First-principles data

1. tetragonal SRO in I4/mcm, biaxially strained by +2% in the (001) plane: GGA-PBE volume 12.7 Å^3/atom; vs experiment: unstrained SrRuO3 (Pnma): volume 12.08 Å³/atom (diffraction)
2. FeNa$_2$O$_3$ in Cmc2$_1$, biaxially strained by +1% in the (001) plane: GGA-PBEsol volume 14.1 Å^3/atom
3. AlGaMgO4 in R3m, +2.4% biaxial strain in the (11-20) plane: PET-MAD-S 1.6 (machine-learned potential) volume 10.5 Å^3/atom
4. ordered Ge$_{0.5}$Si$_{0.5}$BiCl in Pmm2: r2SCAN+D3(BJ) volume 30.6 Å^3/atom